First-principles data

Y2GeO5 (space group C2/c), Si substituting for O (site 5 of 5), 1 in 20; DFT-HSE06; cell length a 14.80 Å; cell parameter along the b axis 6.875 Å; c lattice constant 10.73 Å; avg. dopant–NN distance 1.814 Å; lattice volume change on a per-atom basis 1.700 %
Nb2W2O11 (space group R-3m), sheet, 2 layers; r2SCAN+rVV10; E_vac − E_VBM 9.32 eV
tetragonal ordered Mg₁.₅Zn₁.₅BN₃ (space group I4mm); r2SCAN+rVV10; median photon energy hν for optical transitions 6.519 eV
cubic perovskite rubidium calcium hydride; vdW-DF; V/N 19.3 Å³/atom [observed: volume 18.80 Å³/atom (diffraction)]
triclinic ReSTe (space group P1̄), ultrathin sheet, 3 layers; HSE06+D3; energy of cleavage 0.34 J/m2
Sn4GeSe10 (space group P-3m1), In substituting for Sn (site 2 of 2), 1 in 12; HSE06+D3(BJ); calculated maximum gap around the Fermi energy 0.658 eV; calculated energy gap between occupied and unoccupied states 0.000 eV
hexagonal AcAt₃(0001) surface (space group P6₃/m), 7.4 Å film; sX-LDA; calculated electronic band gap 2.67 eV
hexagonal SrRhAs (strontium rhodium arsenide) (space group P6₃/mmc), (112̄0) face, 6.2 Å film; TM; WF 3.15 eV
trigonal IrAl₆Si₂ (iridium aluminum silicide) (space group P31m), neutral vacant Al site (Va_Al) (4-fold site), 27-atom cell, from the pure elements; DFT-r2SCAN; energy of formation 1.65 eV
monoclinic disodium cyanamide (Na₂CN₂) (space group C2/m), (010) face, 19.8 Å film; DFT-HSE06; calculated electronic band gap 3.90 eV
monoclinic HfTa₂Te₆ (hafnium tantalum telluride) (space group C2/m); rev-vdW-DF2; density of states within about 0.4 eV of the Fermi energy 0.534 states/eV per atom
orthorhombic intermetallic La₅IrGa₂ (space group Pbam), neutral vacant La site (Va_La) (next to 1 Ir), 32-atom cell, from the pure elements; r2SCAN+D3(BJ); energy of formation 2.89 eV